Compound & Symmetry & experiment & Method & Remark & Bulk elastic modulus [GPa] \\
\hline
CsRbAgInCl$_{6}$ & No. 216 & - & GGA-PBE & - & 26 \\
BiSbSe$_{2}$Te & No. 160 & BiSbSe2Te (alloy, R-3m): bulk modulus = 46.5 GPa (high-pressure X-ray diffraction) & PET-OMat-S+D3(BJ) (machine-learned potential) & - & 31 \\
Na$_{4}$BaSrCd$_{2}$Sb$_{4}$ & No. 6 & - & SevenNet-l3i5 (machine-learned potential) & - & 26 \\
TaW$_{3}$C$_{4}$ & No. 221 & - & r²SCAN & - & 373 \\
Zn$_{4}$HfZr$_{3}$O$_{12}$ & No. 146 & - & SevenNet-l3i5 (machine-learned potential) & - & 145 \\
Al$_{8}$Sb$_{3}$As$_{3}$Bi$_{2}$ & No. 42 & - & PET-OMAD-S (machine-learned potential) & - & 53 \\
Cd$_{3}$PbS$_{2}$Se$_{2}$ & No. 139 & - & GGA-PBEsol & - & 70 \\
CoNi$_{3}$Pd$_{4}$ & No. 166 & - & SevenNet-0 (machine-learned potential) & - & 160 \\
In2TeS & Pmn21 & - & SevenNet-0 (machine-learned potential) & - & 29 \\
Pt$_{3}$NiS$_{4}$ & No. 47 & - & SevenNet-0 (machine-learned potential) & - & 116 \\
CrZnTe2 & R-3m & - & PET-OMat-S (machine-learned potential) & not the ground state & 51 \\
Ti$_{2}$Mo$_{5}$ & No. 12 & - & MACE-MPA-0 (machine-learned potential) & - & 241 \\
Cd$_{3}$HgSTe$_{3}$ & No. 160 & - & r²SCAN & - & 41 \\
IrPdGe & No. 129 & - & SevenNet-l3i5 (machine-learned potential) & doubtful: the cell is unstable against strain in DFT & 142 \\
Y$_{2}$In$_{2}$AlGa$_{3}$O$_{12}$ & No. 146 & - & SevenNet-l3i5+D3(BJ) (machine-learned potential) & - & 172 \\
Sn$_{2}$SiGeO$_{8}$ & No. 71 & - & rigid-ion Morse (force field) & - & 253 \\